Task: estimate the mTASK result for HP2-silicon disulfide in P2₁/c.
Answer: calculated energy gap 4.38 eV

Task: estimate the HSE result for Cr₂VTa₅ in I4/mmm.
Answer: calculated energy gap 0.00 eV

Q: What does optB88-vdW give for La6FeCoSn2 in I4mm (-2% uniaxial strain along [100])?
A: The calculated energy gap is 0.00 eV.

Task: estimate the AM05 result for CoNiSn in P-62m.
Answer: calculated energy gap 0.00 eV

Task: estimate the GGA-PBEsol result for Zr2Ti2C3 in C2/m (+3% shear strain between [001] and [010]).
Answer: calculated energy gap 0.00 eV

Task: estimate the HISS result for n-butane (C₄H₁₀) (at 1 GPa).
Answer: calculated energy gap 9.47 eV

Task: estimate the r²SCAN result for Lu6TeO12 in R-3 (on the lattice of Sc6TeO12).
Answer: calculated energy gap 3.49 eV

Task: estimate the r²SCAN result for CrGd₂O₆ in I4̄2m (on the lattice of Gd2MoO6).
Answer: calculated energy gap 2.31 eV

Task: estimate the rVV10 result for TaZr₅Ge₄ in P4/m (+2% biaxial strain in the (001) plane, other dimensions held).
Answer: calculated energy gap 0.00 eV

Task: estimate the r²SCAN result for Al₂SbBi in P4̄m2.
Answer: calculated energy gap 0.98 eV

Q: What does TM give for BiInAgCo in Pmn2₁ (-0.75% uniaxial strain along [100])?
A: The calculated energy gap is 0.00 eV.

Q: What does HSE give for WBaAs₃ in C2/m?
A: The calculated energy gap is 0.00 eV.

Task: estimate the GGA-PBEsol result for Y₂LaB₆ in R3̄m (+3% biaxial strain in the (0001) plane).
Answer: calculated energy gap 0.00 eV

Q: What does N12 give for AuSbAs in P2₁3?
A: The calculated energy gap is 0.00 eV.

Q: What does r²SCAN give for wurtzite InAs in P63mc (+6.75% shear strain between [0001] and [1-100]) (remark: doubtful: the gap is so narrow that the bands may be crossed or inverted)?
A: The calculated energy gap is 0.09 eV.
In the lab, InAs (wurtzite, P63mc) shows a band gap of 0.48 eV (nanostructure, 10 K, polarized photocurrent spectroscopy).

Task: estimate the r²SCAN result for FeCaOS in Cmc2₁.
Answer: calculated energy gap 1.10 eV
Experimentally, FeCaOS (polar hexagonal layered, CaZnOS type, P63mc) has a band gap of 1.43 eV (powder, diffuse reflectance UV-visible spectroscopy).

Q: What does TPSSh give for ZnCdGe₂As₄ in I4̄ (+1.6% uniaxial strain along [001])?
A: The calculated energy gap is 0.56 eV.

Task: estimate the HSE result for HfN in P63/mmc (-0.75% uniaxial strain along [0001]).
Answer: calculated energy gap 0.00 eV
In experiments on unstrained HfN (Fm-3m), the band gap is 0 eV (a metal, no gap).

Q: What does HSE give for CaTa2Sb2O11 in Cm?
A: The calculated energy gap is 3.72 eV.

Q: What does GGA-PBEsol give for YNaK₂Cl₆ in R3̄ (+1.5% biaxial strain in the (0001) plane)?
A: The calculated energy gap is 5.17 eV.

Task: estimate the GGA-PBEsol result for Ga₇P₆Sb in Cm.
Answer: calculated energy gap 0.77 eV

Q: What does HSE06+D3(BJ) give for Ta₂WS₂Se₄ in P3m1?
A: The calculated energy gap is 0.00 eV.

Q: What does r²SCAN give for GaAl₃Ru₄V₄Nb₄ in P4̄3m?
A: The calculated energy gap is 0.00 eV.

Task: estimate the optPBE-vdW result for BiRuNaSbO₆ in R3 (+2.4% biaxial strain in the (0001) plane, other dimensions held).
Answer: calculated energy gap 0.00 eV